DFT results

crystal & experimental value & functional & remark & highest zone-center phonon frequency [cm-1] \\
\hline
zinc-blende BP & highest zone-centre phonon 794 cm⁻¹ (zinc blende, 300 K, Raman scattering) & PBEsol & without LO-TO splitting & 810 \\